## magnesium bromide (MgBr2) (space group P-3m1)
HSEsol results
heat of formation: -1.68 eV/atom
measured: formation enthalpy = -524.2 kJ/mol (powder, 298 K, solution calorimetry)